Simulation summary

crystal; space group; method; lattice constant a [Å]; experiment
L12 Fe3Pt; Pm-3m; DFT-r2SCAN; 3.745; a = 3.727 Å